Calculated properties

We ran revPBE on bct Sn (I4/mmm, tetragonal) and found that its atomic volume is 29.2 Å³ per atom. In experiments on it, the volume is 29.51 Å³/atom (diffraction).

When a Si_Al center (site 1 of 2) in tantalum molybdenum aluminum carbide Ta3Mo3Al2C4 (P3m1, trigonal) (doped with 25% silicon) is calculated with PBEsol, the near-Fermi-level density of states (DOS, window half-width ≈ 0.4 eV) is 0.508 states/eV per atom.